DFT results

Task: estimate the PET-MAD-S 1.6 (machine-learned potential) result for NaAsNCl (No. 160).
Answer: V/N 16.1 Å3/atom

Task: estimate the LDA result for Bi2Te3 (No. 166).
Answer: V/N 33.2 Å3/atom
In experiments on Bi2Te3 (R-3m), the volume is 33.95 Å³/atom (diffraction).

Task: estimate the r²SCAN result for Nb2O5 (Pbam) (+1% uniaxial strain along [010], other dimensions held).
Answer: strain-induced change in total energy 0.497 meV per atom and axial stress under uniaxial loading (tensile positive) 1.024 GPa

Q: What does GGA-PBEsol give for Ta3W2C5 (C2/m) (-3% biaxial strain in the (001) plane)?
A: The near-Fermi-level density of states (DOS, window half-width ≈ 0.2 eV) is 0.356 states/eV per atom, the strain-induced change in total energy is 47.41 meV per atom and the ⟨σ∥⟩ (tension positive) is -24.13 GPa.

Task: estimate the r²SCAN result for Mg4HfSnO8 (No. 12).
Answer: heat of formation -2.87 eV atom⁻¹

Task: estimate the GGA-PBE result for Sr2TiZrO6 (P4/mmm).
Answer: D_calc 5.063 g cm⁻³, average nearest-neighbor distance 2.157 Å, lattice parameter a 4.079 Å, c-axis length 8.088 Å and mean Ti-site bond distance (CN = 6) 2.002 Å

Q: What does PBE+D2 give for GeMoN2F4 (No. 38) (remark: doubtful)?
A: The me* is 3.96 m0.

Task: estimate the MACE-MPA-0 (machine-learned potential) result for Co2NiCu (No. 25) (-1.2% biaxial strain in the (001) plane).
Answer: V/N 11.0 Å3/atom

Q: What does LDA give for h-BN (P63/mmc) (-0.75% uniaxial strain along [0001])?
A: The V/N is 8.5 Å3/atom.
Experiment gives unstrained BN (P63/mmc) a volume of 9.04 Å³/atom (diffraction).

Q: What does MACE-MPA-0 (machine-learned potential) give for SrRuO3 (Cmcm)?
A: The heat of formation is -1.89 eV atom⁻¹.

Task: estimate the MACE-MPA-0+D3(BJ) (machine-learned potential) result for Ta2Mo2O11 (No. 166) (at 4 GPa) (remark: without LO-TO splitting).
Answer: highest Γ-point phonon frequency 1039 cm⁻¹

Task: estimate the GGA-PBEsol result for B1 HfC.
Answer: heat of formation -1.00 eV atom⁻¹
In experiments on it, the formation enthalpy is -209.6 kJ/mol.